Computed values

monoclinic ordered Ta₀.₂₅Nb₀.₇₅Se₂ in P2/m, under biaxial strain of +0.5% in the (100) plane
functional: DFT (r2SCAN)
DOS near EF (about ±0.4 eV): 0.614 states/eV per atom
elastic strain energy: 0.491 meV/atom
direction-averaged in-plane stress σip (positive for tension): 0.738 GPa

orthorhombic SiO₂ in Fddd
functional: DFT (PBEsol)
mean atomic volume: 13.9 Å³ per atom
expt.: SiO2 (P3221): volume 12.56 Å³/atom (298 K, diffraction)

hexagonal RbScO₂ in P6₃/mmc
functional: DFT (LDA)
calculated direct gap Eg,dir: 3.803 eV

rhombohedral GeTe
functional: DFT (PBEsol)
bulk modulus B: 45 GPa
expt.: bulk modulus 38.7 GPa (rhombohedral, ceramic, 300 K, derived from ultrasonic sound velocities)